Computed values

When Mn2Fe2Pt2CoNi in Pm ((1,1) superlattice) is calculated with MACE-MPA-0 (machine-learned potential), the volume is 13 Å³ per atom. When ZrNbTi2Ge4 in Pmmm ((1,1) superlattice) is calculated with DFT-PBEsol, the volume is 17 Å³ per atom. We ran DFT (r2SCAN) on fluorite-type BaCl2 and found that its volume is 33 Å³ per atom. Experiment gives it a volume of 32.95 Å³/atom (diffraction). We ran PET-OMAD-S (machine-learned potential) on InAlN2 in P3m1 and found that its volume is 13 Å³ per atom. When FeCoPd in P3m1 is calculated with DFT-PBEsol, the volume is 12 Å³ per atom. When Cu6PdRhN2 in P4/mmm ((2,2) superlattice) is calculated with DFT-PBE, the volume is 12 Å³ per atom. We ran DFT-PBE on Ti2TaNbRu4 in P4/mmm (1 + 1 superlattice) and found that its volume is 15 Å³ per atom. We ran DFT-PBEsol on HfMoV2O8 in C222 ((1,1) superlattice) and found that its volume is 12 Å³ per atom. We ran MACE-MPA-0 (machine-learned potential) on InGaAs2 in Pmc21 and found that its volume is 27 Å³ per atom. When HfZr in P-6m2 ((1,1) superlattice) is calculated with DFT-PBE, the volume is 23 Å³ per atom. When Li6O2BrCl in P4/mmm ((1,1) superlattice) is calculated with DFT-PBEsol, the volume is 12 Å³ per atom. When TaSnSe2S2 in P2/m ((2,2) superlattice) is calculated with PBE+D3(BJ), the volume is 23 Å³ per atom.